Relaxed structures from a DFT study of interstitial Fe in CdS (F-43m)

They can include metastable forms and reference structures, such as a clean host or a free molecule. Learned potentials proposed many of the starting structures, and made any amorphous part.

A periodic cell (Cd27FeS27, charge +2, atomic moments summing to 3.7 μB), relaxed in r2SCAN:
55
Lattice="-8.8163 0 8.8163 0 8.8163 8.8163 -8.8163 8.8163 0" pbc="T T T"
Cd -0.042 0.052 0.041
Cd -2.898 2.905 0.015
Cd -5.876 5.87 0.181
Cd -2.851 0.065 2.855
Cd -5.858 2.942 2.95
Cd -0.024 2.901 2.898
Cd -8.786 5.868 2.946
Cd -2.942 5.863 2.939
Cd -5.871 8.796 2.941
S -4.394 4.392 4.401
S -7.329 7.325 4.397
S -10.266 10.267 4.421
Cd -5.866 0.173 5.867
Cd -8.783 2.946 5.872
Cd -2.947 2.94 5.864
Cd -11.534 5.865 5.867
Cd -5.859 5.873 5.863
Cd -0.205 5.866 5.874
Cd -8.79 8.779 5.864
Cd -2.938 8.796 5.869
Cd -5.87 11.548 5.872
S -7.326 4.395 7.33
S -4.389 7.325 7.333
S -10.251 7.351 7.373
S -7.359 10.235 7.367
S -13.188 10.282 7.365
S -10.296 13.17 7.371
Cd -5.869 2.947 8.787
Cd -8.786 5.853 8.792
Cd -2.945 5.869 8.793
Cd -11.733 8.817 8.82
Cd -5.858 8.777 8.792
Cd -8.812 11.724 8.82
S -10.274 4.403 10.275
S -7.36 7.346 10.259
S -13.189 7.352 10.295
S -16.134 10.276 10.28
S -10.276 10.265 10.278
S -4.413 10.269 10.268
S -13.189 13.18 10.259
S -7.358 13.173 10.299
S -10.267 16.125 10.274
Cd -5.862 5.868 11.565
Cd -8.813 8.819 11.728
Cd -11.733 11.734 11.731
S -10.294 7.357 13.183
S -13.187 10.249 13.19
S -7.359 10.283 13.189
S -10.25 13.175 13.187
S -16.079 13.287 13.309
S -13.274 16.057 13.305
Fe -14.682 14.698 14.68
S -10.276 10.274 16.136
S -13.292 13.29 16.067
S -16.09 16.06 16.072

A periodic cell (Cd27FeS27, charge +4), relaxed in r2SCAN:
55
Lattice="-8.8163 0 8.8163 0 8.8163 8.8163 -8.8163 8.8163 0" pbc="T T T"
Cd -0.138 0.138 0.134
Cd -2.763 2.741 0.195
Cd -5.9 5.914 0.31
Cd -2.788 0.151 2.796
Cd -0.203 2.734 2.762
Cd -5.896 2.978 2.985
Cd -8.79 5.872 2.985
Cd -2.992 5.87 2.992
Cd -5.878 8.784 3.002
S -4.418 4.391 4.426
S -7.349 7.33 4.427
S -10.293 10.264 4.481
Cd -5.905 0.337 5.904
Cd -8.802 2.995 5.875
Cd -2.983 2.977 5.906
Cd -11.484 5.925 5.888
Cd -5.882 5.871 5.885
Cd -0.313 5.913 5.9
Cd -8.771 8.777 5.905
Cd -3.004 8.784 5.873
Cd -5.892 11.513 5.891
S -7.348 4.4 7.352
S -4.42 7.33 7.352
S -10.263 7.393 7.416
S -13.188 10.312 7.419
S -7.385 10.277 7.393
S -10.311 13.187 7.395
Cd -5.876 2.994 8.805
Cd -8.781 5.875 8.784
Cd -2.985 5.871 8.793
Cd -5.897 8.778 8.774
Cd -8.844 11.744 8.849
Cd -11.739 8.847 8.865
S -10.295 4.448 10.296
S -13.185 7.387 10.336
S -7.411 7.395 10.265
S -16.119 10.267 10.296
S -10.302 10.308 10.302
S -4.47 10.265 10.297
S -13.208 13.205 10.294
S -7.387 13.186 10.317
S -10.285 16.115 10.289
Cd -5.889 5.925 11.487
Cd -8.863 8.85 11.736
Cd -11.753 11.754 11.752
S -10.332 7.388 13.184
S -13.208 10.282 13.207
S -7.414 10.315 13.188
S -10.291 13.205 13.208
S -15.933 13.515 13.491
S -13.453 16 13.456
Fe -14.72 14.79 14.714
S -13.495 13.521 15.927
S -15.984 15.995 15.985
S -10.295 10.269 16.116

A periodic cell (Cd27FeS27, charge +4, atomic moments summing to 2.1 μB), relaxed in r2SCAN with forces of up to 0.14 eV/Å left:
55
Lattice="-8.8163 0 8.8163 0 8.8163 8.8163 -8.8163 8.8163 0" pbc="T T T"
Cd -0.047 0.053 0.039
Cd -2.807 2.732 0.155
Cd -5.904 5.918 0.196
Cd -0.197 2.708 2.768
Cd -2.924 0.055 2.92
Cd -5.893 3.011 2.937
Cd -8.835 5.893 2.947
Cd -2.973 5.873 2.973
Cd -5.898 8.755 2.965
S -4.42 4.406 4.422
S -7.361 7.308 4.423
S -10.303 10.263 4.479
Cd -5.892 0.396 5.89
Cd -8.842 3.01 5.884
Cd -2.937 3.012 5.895
Cd -11.587 5.92 5.876
Cd -5.889 5.874 5.89
Cd -0.184 5.914 5.907
Cd -2.962 8.747 5.893
Cd -8.815 8.757 5.888
Cd -5.882 11.414 5.901
S -7.359 4.405 7.358
S -4.418 7.305 7.364
S -10.297 7.357 7.407
S -7.401 10.188 7.41
S -13.178 10.376 7.418
S -10.28 13.224 7.393
Cd -5.887 3.011 8.841
Cd -8.807 5.872 8.805
Cd -5.887 8.748 8.82
Cd -11.754 8.864 8.844
Cd -8.822 11.745 8.827
Cd -11.762 14.703 8.838
S -10.307 4.41 10.288
S -13.191 7.356 10.302
S -7.405 7.351 10.303
S -16.12 10.263 10.292
S -10.298 10.304 10.3
S -4.478 10.265 10.301
S -13.208 13.224 10.316
S -7.391 13.226 10.288
S -10.298 16.181 10.3
Cd -5.879 5.912 11.596
Cd -8.845 8.862 11.752
Cd -11.775 11.745 11.776
S -10.292 7.35 13.193
S -13.191 10.186 13.196
S -7.417 10.375 13.177
S -10.312 13.226 13.207
S -13.333 16.194 13.334
S -15.872 13.418 13.542
Fe -14.693 14.936 14.721
S -13.511 13.412 15.904
S -10.295 10.265 16.116
S -16.077 16.193 16.086

A periodic cell (Cd27FeS27, charge +4, atomic moments summing to 3.7 μB), relaxed in r2SCAN with forces of up to 0.16 eV/Å left:
55
Lattice="-8.8163 0 8.8163 0 8.8163 8.8163 -8.8163 8.8163 0" pbc="T T T"
Cd -5.915 5.982 0.085
Cd -2.694 0.183 2.702
Cd -8.655 5.977 2.909
Cd -5.844 2.955 2.954
S -4.393 4.419 4.399
S -7.252 7.479 4.389
S -10.248 10.272 4.425
Cd -8.615 2.871 5.824
Cd -2.95 2.954 5.847
Cd -5.826 5.959 5.832
Cd -11.34 5.764 5.93
Cd -0.089 5.99 5.915
Cd -8.916 8.678 5.856
Cd -6.314 11.278 6.272
S -13.188 10.16 7.206
S -7.27 4.44 7.275
S -4.379 7.482 7.254
S -10.277 13.201 7.306
S -10.305 7.295 7.471
S -7.67 9.964 7.678
Cd -5.82 2.873 8.622
Cd -2.901 5.981 8.657
Cd -8.791 0.053 8.793
Cd -11.717 2.927 8.812
Cd -8.79 5.767 8.798
Cd -11.813 8.85 8.846
Cd -5.842 8.688 8.914
Cd -8.93 11.832 8.932
S -13.158 13.189 10.059
S -16.13 10.382 10.223
S -10.224 16.132 10.233
S -10.318 4.405 10.321
S -7.464 7.306 10.304
S -10.339 10.25 10.339
S -4.415 10.274 10.258
S -7.303 13.198 10.284
S -13.262 7.425 10.368
Cd -5.921 5.781 11.345
Cd -11.618 11.954 11.615
Cd -8.814 2.925 11.716
Cd -11.768 5.94 11.771
Cd -8.845 8.855 11.811
Cd -14.656 9.059 11.774
S -7.201 10.157 13.192
S -10.055 13.178 13.162
S -10.368 7.433 13.263
S -13.308 10.822 13.304
S -13.282 15.52 13.293
S -16.098 13.165 13.39
Fe -13.851 13.338 13.854
Cd -14.632 17.431 14.636
Cd -11.778 9.072 14.651
S -10.219 10.382 16.134
S -13.395 13.154 16.096
S -16.17 16.162 16.173

A periodic cell (Cd27FeS27, atomic moments summing to 2.2 μB), relaxed in r2SCAN:
55
Lattice="-8.8163 0 8.8163 0 8.8163 8.8163 -8.8163 8.8163 0" pbc="T T T"
Cd -0.085 0.098 0.084
Cd -5.955 5.954 0.051
Cd -5.878 2.95 2.943
Cd -8.792 5.884 2.909
Cd -2.948 5.89 2.949
Cd -5.888 8.794 2.912
Cd -2.958 0.016 2.956
S -4.406 4.405 4.41
S -7.342 7.334 4.4
S -10.284 10.289 4.411
Cd -11.584 5.825 5.81
Cd -5.839 11.546 5.836
Cd -5.929 0.055 5.934
Cd -8.786 2.917 5.883
Cd -2.941 2.95 5.877
Cd -5.875 5.882 5.876
Cd -8.822 8.806 5.855
Cd -2.909 8.794 5.889
Cd -0.048 5.948 5.952
S -7.336 4.395 7.343
S -10.263 7.318 7.335
S -4.394 7.332 7.345
S -7.342 10.229 7.349
S -13.2 10.275 7.351
S -10.275 13.199 7.353
Cd -5.878 2.915 8.788
Cd -11.781 2.984 8.819
Cd -8.806 5.864 8.812
Cd -11.74 8.797 8.797
Cd -5.853 8.801 8.823
Cd -8.798 11.739 8.801
Cd -11.723 14.698 8.792
S -13.153 13.15 10.208
S -10.291 4.418 10.293
S -13.21 7.346 10.281
S -7.325 7.315 10.273
S -10.245 10.233 10.255
S -16.161 10.324 10.327
S -4.41 10.29 10.287
S -7.35 13.201 10.28
S -10.318 16.162 10.321
Cd -5.803 5.817 11.591
Cd -8.791 8.794 11.746
Cd -11.719 11.717 11.723
Cd -8.82 2.98 11.775
S -10.278 7.344 13.214
S -13.162 10.197 13.165
S -7.345 10.276 13.207
S -10.205 13.153 13.16
S -16.182 13.287 13.32
S -13.288 16.178 13.296
Fe -14.24 14.192 14.248
S -10.326 10.328 16.166
S -13.32 13.295 16.184
S -16.239 16.251 16.24

A periodic cell (Cd27FeS27, charge +1, atomic moments summing to 2.9 μB), relaxed in r2SCAN with forces of up to 0.11 eV/Å left:
55
Lattice="-8.8163 0 8.8163 0 8.8163 8.8163 -8.8163 8.8163 0" pbc="T T T"
Cd -0.048 0.056 0.052
Cd -5.902 5.903 0.103
Cd -2.905 0.082 2.853
Cd -8.798 5.881 2.938
Cd -5.884 8.802 2.94
Cd -5.869 2.935 2.968
Cd -2.937 5.876 2.967
S -4.399 4.394 4.418
S -7.347 7.337 4.413
S -10.282 10.284 4.399
Cd -8.778 2.902 5.884
Cd -2.942 2.936 5.878
Cd -11.542 5.878 5.878
Cd -5.874 5.876 5.87
Cd -14.715 8.834 5.945
Cd -8.814 8.818 5.861
Cd -2.905 8.783 5.889
Cd -5.874 11.55 5.892
Cd -8.855 14.719 5.965
S -7.33 4.386 7.339
S -4.395 7.324 7.343
S -10.24 7.366 7.388
S -7.374 10.238 7.39
S -13.189 10.255 7.354
S -10.274 13.173 7.362
Cd -5.872 2.903 8.772
Cd -8.79 5.855 8.8
Cd -2.907 5.871 8.775
Cd -11.742 8.82 8.849
Cd -5.851 8.801 8.799
Cd -8.823 11.74 8.858
S -4.42 10.316 10.248
S -13.15 13.14 10.207
S -10.316 4.422 10.254
S -13.202 7.343 10.314
S -7.354 7.353 10.257
S -10.263 10.25 10.32
S -16.15 10.301 10.309
S -7.344 13.191 10.313
S -10.302 16.14 10.303
Cd -5.812 5.858 11.472
Cd -8.874 2.937 11.687
Cd -8.802 8.799 11.785
Cd -11.739 11.735 11.772
S -10.258 7.312 13.24
S -13.184 10.226 13.217
S -7.316 10.245 13.235
S -10.23 13.171 13.211
S -16.182 13.172 13.326
S -13.168 16.163 13.303
Fe -14.495 14.467 14.067
S -13.334 13.335 16.051
S -10.314 10.308 16.171
S -16.186 16.18 16.244
Cd -11.805 11.822 17.57

A periodic cell (Cd27FeS27, charge +3, atomic moments summing to 4.5 μB), relaxed in r2SCAN:
55
Lattice="-8.8163 0 8.8163 0 8.8163 8.8163 -8.8163 8.8163 0" pbc="T T T"
Cd -2.864 2.876 0.045
Cd -0.096 0.124 0.097
Cd -5.88 5.872 0.246
Cd -2.796 0.142 2.799
Cd -0.047 2.872 2.863
Cd -5.865 2.952 2.96
Cd -8.783 5.871 2.953
Cd -2.948 5.853 2.952
Cd -5.866 8.773 2.952
S -4.397 4.388 4.404
S -7.33 7.319 4.402
S -10.255 10.28 4.438
Cd -5.868 0.226 5.869
Cd -8.774 2.953 5.861
Cd -2.957 2.951 5.873
Cd -11.492 5.871 5.856
Cd -5.864 5.865 5.866
Cd -0.245 5.872 5.881
Cd -8.78 8.771 5.867
Cd -2.95 8.774 5.866
Cd -5.87 11.48 5.868
S -7.326 4.387 7.33
S -4.395 7.32 7.333
S -10.251 7.354 7.375
S -7.369 10.234 7.377
S -13.178 10.278 7.373
S -10.297 13.169 7.378
Cd -5.86 2.954 8.777
Cd -8.776 5.855 8.778
Cd -2.951 5.872 8.786
Cd -11.724 8.819 8.826
Cd -5.86 8.769 8.784
Cd -8.821 11.723 8.825
S -10.27 4.414 10.273
S -13.174 7.354 10.3
S -7.37 7.355 10.254
S -16.111 10.276 10.288
S -10.276 10.266 10.277
S -4.43 10.281 10.259
S -13.177 13.173 10.256
S -7.371 13.168 10.303
S -10.268 16.124 10.274
Cd -5.858 5.869 11.499
Cd -8.824 8.821 11.722
Cd -11.729 11.725 11.727
S -10.294 7.357 13.177
S -13.178 10.24 13.181
S -7.368 10.28 13.179
S -10.252 13.17 13.178
S -16.026 13.326 13.348
S -13.344 16.007 13.35
Fe -14.683 14.67 14.688
S -13.344 13.328 16.027
S -16.026 16.011 16.031
S -10.283 10.278 16.114

A periodic cell (Cd27FeS27, charge +2, atomic moments summing to 3.7 μB), relaxed in r2SCAN:
55
Lattice="-8.8163 0 8.8163 0 8.8163 8.8163 -8.8163 8.8163 0" pbc="T T T"
Cd -5.863 2.953 2.941
Cd -8.811 11.762 2.949
Cd -8.729 5.817 2.979
Cd -11.765 8.811 3.119
S -4.367 4.384 4.396
S -7.317 7.345 4.408
S -10.248 10.275 4.422
Cd -8.703 3.023 5.783
Cd -5.864 5.841 5.833
Cd -11.734 5.885 5.885
Cd -0.014 5.866 5.861
Cd -14.672 8.809 5.884
Cd -8.815 8.791 5.886
Cd -11.748 11.718 5.883
S -10.281 7.334 7.344
S -13.219 10.265 7.345
S -7.363 10.292 7.314
S -10.258 13.178 7.325
S -7.313 4.407 7.355
S -4.311 7.409 7.43
Cd -11.773 3.137 8.815
Cd -14.674 5.89 8.804
Cd -8.819 5.887 8.797
Cd -17.425 8.828 8.799
Cd -11.749 8.812 8.81
Cd -6.05 8.801 8.8
Fe -2.798 8.803 8.803
Cd -14.672 11.731 8.808
Cd -8.821 11.729 8.823
Cd -11.776 14.474 8.802
S -4.313 10.179 10.179
S -10.35 16.201 10.2
S -10.246 4.412 10.293
S -13.217 7.333 10.272
S -7.367 7.308 10.302
S -16.14 10.303 10.312
S -10.286 10.271 10.282
S -13.256 13.188 10.321
S -7.321 13.198 10.261
Cd -11.745 5.887 11.722
Cd -14.671 8.809 11.726
Cd -8.822 8.822 11.735
Cd -11.745 11.737 11.738
Cd -5.903 5.867 11.765
S -10.266 7.322 13.196
S -13.259 10.309 13.199
S -7.316 10.26 13.204
S -16.178 13.22 13.221
S -10.286 13.215 13.21
S -13.241 16.112 13.24
Cd -11.775 8.812 14.495
Cd -14.725 11.768 14.673
S -13.25 13.232 16.115
S -16.145 16.121 16.128
S -10.358 10.214 16.221

A periodic cell (Cd27FeS27, charge +2, atomic moments summing to 3.7 μB), relaxed in r2SCAN:
55
Lattice="-8.8163 0 8.8163 0 8.8163 8.8163 -8.8163 8.8163 0" pbc="T T T"
Cd -2.939 2.916 0.027
Cd -5.857 2.92 2.947
Cd -0.029 2.942 2.944
Cd -11.755 8.815 2.946
Cd -6.158 8.821 2.938
Cd -2.896 5.743 2.991
S -4.428 4.393 4.425
S -10.287 10.276 4.411
S -7.38 7.298 4.452
Cd -8.799 2.935 5.907
Cd -2.931 2.942 5.855
Cd -5.877 5.862 5.9
Cd -8.845 8.818 5.871
Cd -8.793 14.677 5.894
Cd -2.902 8.774 5.993
Cd -5.957 11.82 5.963
S -10.264 7.306 7.341
S -13.256 10.315 7.315
S -7.352 4.409 7.351
S -4.423 7.331 7.354
S -7.35 10.245 7.362
S -10.292 13.205 7.356
Cd -11.748 8.845 8.599
Cd -5.89 2.955 8.802
Cd -8.799 5.867 8.824
Cd -2.933 5.897 8.811
Cd -5.85 8.814 8.841
Cd -0.038 8.8 8.811
Cd -8.752 11.816 8.76
Cd -5.942 14.628 8.771
S -16.214 10.315 10.236
S -10.279 4.396 10.269
S -7.322 7.317 10.271
S -4.403 10.273 10.298
S -13.254 13.247 10.25
S -7.349 13.208 10.323
S -10.292 16.15 10.292
S -13.163 7.414 10.378
S -10.341 10.181 10.397
Fe -11.987 8.995 11.572
Cd -11.742 11.99 11.74
Cd -8.645 8.782 11.799
Cd -14.687 14.706 11.769
Cd -8.846 14.704 11.758
S -13.173 10.205 13.135
S -10.281 7.357 13.205
S -16.155 13.2 13.215
S -13.221 16.152 13.23
S -7.323 10.302 13.258
S -10.257 13.232 13.274
Cd -11.769 14.708 14.69
Cd -14.687 17.62 14.682
S -10.285 10.292 16.171
S -13.206 13.208 16.18
S -16.154 16.162 16.179

A periodic cell (Cd27FeS27, charge +1, atomic moments summing to 2.9 μB), relaxed in r2SCAN:
55
Lattice="-8.8163 0 8.8163 0 8.8163 8.8163 -8.8163 8.8163 0" pbc="T T T"
Cd -0.034 0.031 0.026
Cd -2.964 0.039 2.936
Cd -8.842 5.912 2.933
Cd -0.029 2.962 2.954
Cd -2.988 5.887 2.955
Cd -5.916 8.844 2.951
S -4.45 4.407 4.416
S -7.363 7.346 4.408
S -10.331 10.32 4.409
Cd -8.822 8.866 5.794
Cd -8.868 2.962 5.921
Cd -2.979 2.97 5.884
Cd -5.9 5.894 5.876
Cd -11.745 5.961 5.915
Cd -14.73 8.824 5.927
Cd -2.988 8.85 5.934
Cd -8.837 14.685 5.947
S -7.347 4.394 7.34
S -13.281 10.326 7.347
S -7.37 10.314 7.318
S -4.43 7.333 7.353
S -10.234 7.452 7.425
S -10.34 13.229 7.369
Cd -8.867 5.747 8.799
Cd -2.957 5.912 8.839
Cd -11.943 8.819 8.818
Cd -5.822 8.888 8.758
Cd -8.815 11.831 8.79
Cd -2.988 11.785 8.822
Cd -5.921 14.697 8.825
Cd -5.915 2.958 8.854
Fe -8.944 8.731 9.497
S -7.337 7.328 10.181
S -10.366 10.325 10.229
S -10.34 4.404 10.317
S -13.286 7.33 10.319
S -16.195 10.303 10.311
S -4.441 10.31 10.298
S -7.38 13.23 10.304
S -13.255 13.251 10.304
S -10.317 16.183 10.305
Cd -5.914 11.775 11.76
Cd -14.673 14.71 11.828
Cd -11.836 11.865 11.857
Cd -8.888 8.824 12.086
S -13.241 10.291 13.235
S -16.2 13.263 13.227
S -10.375 7.292 13.331
S -7.35 10.33 13.296
S -10.295 13.27 13.262
S -13.236 16.207 13.255
Cd -14.692 11.823 14.675
S -10.324 10.302 16.194
S -13.229 13.274 16.16
S -16.2 16.174 16.197

A periodic cell (Cd27FeS27, charge +1, atomic moments summing to 2.9 μB), relaxed in r2SCAN:
55
Lattice="-8.8163 0 8.8163 0 8.8163 8.8163 -8.8163 8.8163 0" pbc="T T T"
Cd -2.92 2.926 0.07
Cd -5.88 5.893 0.075
Cd -0.088 2.916 2.948
Cd -5.894 8.714 2.92
Cd -5.864 2.947 2.977
Cd -8.813 5.9 2.964
Cd -2.927 5.874 2.985
Cd -11.729 8.819 2.969
S -4.395 4.406 4.444
S -7.346 7.342 4.446
S -10.279 10.269 4.458
Cd -8.793 2.953 5.896
Cd -11.749 5.874 5.914
Cd -5.868 5.88 5.896
Cd -14.672 8.839 5.905
Cd -8.824 8.797 5.91
Cd -11.749 11.765 5.901
Cd -0.063 5.966 6.013
Cd -2.901 8.803 5.966
Cd -5.938 11.79 6.237
S -7.346 4.424 7.365
S -10.28 7.325 7.381
S -4.413 7.349 7.38
S -13.189 10.273 7.372
S -10.281 13.209 7.397
S -7.394 10.224 7.461
Cd -5.861 2.952 8.756
Cd -8.809 5.883 8.847
Cd -17.616 8.847 8.841
Cd -11.734 8.812 8.839
Cd -5.852 8.804 8.896
Cd -8.824 11.772 8.898
Cd -11.761 14.707 8.851
S -10.284 4.42 10.313
S -13.182 7.323 10.308
S -7.355 7.346 10.319
S -10.257 10.248 10.316
S -16.114 10.327 10.326
S -4.394 10.276 10.338
S -13.253 13.19 10.342
S -7.34 13.225 10.337
S -10.271 16.169 10.297
Cd -11.619 11.796 11.745
Cd -5.832 5.998 11.775
Cd -8.787 8.827 11.809
Fe -14.664 11.767 12.469
S -13.169 10.248 13.141
S -16.193 13.268 13.19
S -10.28 7.351 13.263
S -7.327 10.287 13.265
S -10.26 13.244 13.268
S -13.187 16.178 13.278
S -10.272 10.306 16.193
S -16.127 16.174 16.21
S -13.18 13.254 16.268

A periodic cell (Cd27FeS27, charge +2, atomic moments summing to 3.7 μB), relaxed in r2SCAN:
55
Lattice="-8.8163 0 8.8163 0 8.8163 8.8163 -8.8163 8.8163 0" pbc="T T T"
Cd -0.055 0.059 0.048
Cd -2.897 2.904 0.055
Cd -5.943 5.948 0.114
Cd -2.855 0.114 2.84
Cd -0.073 2.894 2.872
Cd -8.786 5.882 2.926
Cd -5.889 8.786 2.927
Cd -5.881 2.965 2.969
Cd -2.962 5.883 2.968
S -4.404 4.399 4.416
S -7.339 7.328 4.407
S -10.28 10.287 4.433
Cd -5.924 0.082 5.935
Cd -8.774 2.917 5.883
Cd -2.959 2.958 5.886
Cd -11.47 5.868 5.858
Cd -5.873 5.874 5.877
Cd -0.096 5.936 5.941
Cd -8.795 8.794 5.859
Cd -2.923 8.778 5.886
Cd -5.865 11.479 5.861
S -7.331 4.386 7.343
S -4.396 7.323 7.345
S -13.19 10.257 7.345
S -10.269 13.186 7.347
S -10.252 7.37 7.381
S -7.376 10.247 7.376
Cd -5.872 2.909 8.774
Cd -8.789 5.857 8.787
Cd -2.914 5.869 8.778
Cd -11.748 8.828 8.844
Cd -5.862 8.788 8.786
Cd -8.824 11.752 8.841
S -13.161 13.147 10.223
S -10.295 4.437 10.284
S -13.202 7.343 10.293
S -7.374 7.364 10.254
S -16.152 10.301 10.309
S -10.263 10.26 10.286
S -4.445 10.292 10.275
S -7.344 13.197 10.289
S -10.306 16.141 10.305
Cd -5.845 5.856 11.454
Cd -11.727 11.725 11.743
Cd -8.819 8.822 11.765
S -10.277 7.336 13.209
S -13.174 10.216 13.181
S -7.334 10.264 13.209
S -10.223 13.16 13.182
S -16.069 13.293 13.292
S -13.286 16.047 13.283
Fe -14.405 14.402 14.395
S -13.308 13.304 16.076
S -10.314 10.305 16.153
S -16.198 16.194 16.204

A periodic cell (Cd27FeS27, charge +1, atomic moments summing to 2.9 μB), relaxed in r2SCAN with forces of up to 0.19 eV/Å left:
55
Lattice="-8.8163 0 8.8163 0 8.8163 8.8163 -8.8163 8.8163 0" pbc="T T T"
Cd -0.024 0.028 0.003
Cd -5.878 5.872 0.043
Cd -2.909 0.044 2.899
Cd -5.862 2.961 2.916
Cd -2.926 5.851 2.935
Cd -5.873 8.744 2.893
S -4.393 4.39 4.401
S -7.336 7.31 4.393
S -10.261 10.276 4.405
Cd -8.823 8.768 5.85
Cd -5.899 11.517 5.841
Cd -5.862 0.185 5.864
Cd -8.808 2.945 5.872
Cd -2.918 2.946 5.864
Cd -11.632 5.868 5.853
Cd -5.867 5.862 5.869
Cd -0.12 5.886 5.882
Cd -2.942 8.796 5.87
S -7.329 4.383 7.34
S -4.403 7.325 7.34
S -10.261 7.312 7.361
S -7.385 10.208 7.366
S -13.174 10.306 7.375
S -10.297 13.208 7.371
Cd -11.712 2.943 8.833
Cd -8.775 5.859 8.814
Cd -2.954 5.878 8.823
Cd -11.73 8.802 8.808
Cd -5.86 8.792 8.812
Cd -8.816 11.741 8.807
Cd -14.683 11.761 8.819
S -10.244 4.39 10.295
S -13.187 7.302 10.255
S -7.338 7.336 10.288
S -16.14 10.256 10.275
S -10.274 10.265 10.274
S -4.405 10.287 10.262
S -13.212 13.203 10.295
S -7.347 13.207 10.26
S -10.278 16.152 10.278
Cd -5.858 5.881 11.694
Cd -8.808 8.817 11.738
Cd -11.744 11.728 11.736
Cd -8.803 14.684 11.736
Cd -17.586 11.745 11.755
S -10.294 7.35 13.191
S -13.205 10.205 13.157
S -7.36 10.316 13.178
S -10.265 13.19 13.187
S -16.096 13.259 13.321
S -13.247 16.164 13.272
Fe -14.563 14.671 14.787
S -13.28 13.147 16.048
S -10.289 10.276 16.139
S -16.117 16.158 16.072

A periodic cell (Cd64FeS64, charge +2, atomic moments summing to 3.7 μB), relaxed in r2SCAN:
129
Lattice="-11.755 0 11.755 0 11.755 11.755 -11.755 11.755 0" pbc="T T T"
Cd -0.045 0.035 0.04
Cd -2.944 2.937 0.005
Cd -5.85 5.848 0.027
Cd -8.819 8.811 0.204
Cd -2.942 0 2.941
Cd -5.878 2.937 2.939
Cd -0.006 2.938 2.943
Cd -2.943 5.87 2.94
Cd -8.812 5.863 2.971
Cd -11.766 8.817 2.97
Cd -5.872 8.808 2.969
Cd -8.826 11.764 2.972
S -4.413 4.404 4.413
S -7.351 7.343 4.415
S -10.287 10.279 4.415
S -13.226 13.217 4.412
Cd -5.838 0.035 5.842
Cd -2.941 2.936 5.877
Cd -8.813 2.968 5.867
Cd -0.037 5.848 5.852
Cd -11.75 5.88 5.884
Cd -5.885 5.878 5.883
Cd -14.66 8.818 5.865
Cd -8.819 8.814 5.889
Cd -2.979 8.808 5.862
Cd -11.754 11.748 5.883
Cd -5.889 11.748 5.884
Cd -8.826 14.661 5.868
S -10.288 7.342 7.349
S -7.35 10.28 7.349
S -7.351 4.406 7.351
S -4.416 7.343 7.35
S -13.222 10.279 7.351
S -16.173 13.211 7.364
S -10.287 13.215 7.351
S -13.218 16.167 7.362
Cd -8.822 0.204 8.82
Cd -11.767 2.966 8.822
Cd -5.872 2.966 8.815
Cd -14.66 5.859 8.823
Cd -8.819 5.884 8.818
Cd -2.978 5.858 8.813
Cd -17.394 8.81 8.823
Cd -11.747 8.813 8.818
Cd -5.891 8.813 8.818
Cd -0.247 8.811 8.816
Cd -8.819 11.742 8.818
Cd -14.66 11.766 8.815
Cd -2.979 11.768 8.822
Cd -11.767 14.661 8.814
Cd -5.872 14.663 8.822
Cd -8.822 17.43 8.818
S -10.287 4.407 10.285
S -13.222 7.343 10.286
S -7.35 7.342 10.287
S -16.125 10.315 10.325
S -10.287 10.28 10.287
S -4.416 10.279 10.286
S -19.079 13.25 10.318
S -13.225 13.223 10.3
S -7.351 13.214 10.286
S -10.314 16.126 10.317
S -16.168 16.154 10.3
S -13.268 19.061 10.322
Cd -8.819 8.813 11.747
Cd -8.825 2.969 11.769
Cd -11.753 5.878 11.753
Cd -5.889 5.88 11.752
Cd -14.659 8.807 11.774
Cd -2.978 8.818 11.772
Cd -11.75 11.746 11.752
Cd -5.884 11.748 11.753
Cd -17.622 11.768 11.775
Cd -14.696 14.691 11.764
Cd -8.812 14.659 11.769
Cd -11.77 17.612 11.773
S -13.225 4.405 13.224
S -10.287 7.343 13.222
S -16.175 7.354 13.217
S -13.225 10.292 13.232
S -7.351 10.278 13.222
S -22.033 13.211 13.217
S -16.161 13.226 13.233
S -10.296 13.221 13.229
S -4.413 13.217 13.225
S -19.096 16.157 13.23
S -13.233 16.152 13.232
S -7.358 16.17 13.214
S -16.168 19.085 13.23
S -13.22 22.022 13.219
S -19.08 10.309 13.256
S -10.314 19.067 13.257
Cd -8.826 5.864 14.666
Cd -11.767 8.807 14.667
Cd -5.873 8.817 14.667
Cd -14.697 11.759 14.695
Cd -8.814 11.762 14.665
Cd -17.63 14.692 14.696
Cd -11.763 14.691 14.695
Cd -14.697 17.624 14.696
S -10.315 10.308 16.136
S -19.08 19.069 16.137
S -13.22 7.354 16.174
S -16.169 10.293 16.16
S -19.097 13.222 16.163
S -13.233 13.226 16.159
S -7.361 13.209 16.175
S -22.034 16.171 16.178
S -16.161 16.154 16.16
S -10.297 16.157 16.162
S -13.225 19.085 16.162
S -16.174 22.021 16.174
Cd -8.821 8.811 17.434
Cd -11.772 11.768 17.617
Cd -14.697 14.692 17.627
Cd -17.624 17.613 17.619
S -13.27 10.316 19.068
S -16.169 13.224 19.092
S -10.316 13.25 19.074
S -19.081 16.129 19.077
S -13.226 16.155 19.091
S -16.126 19.062 19.071
S -21.971 19.19 19.198
S -19.173 21.944 19.197
Fe -20.576 20.59 20.572
S -19.18 19.189 21.949
S -13.22 13.212 22.029
S -16.175 16.168 22.03
S -21.976 21.944 21.952
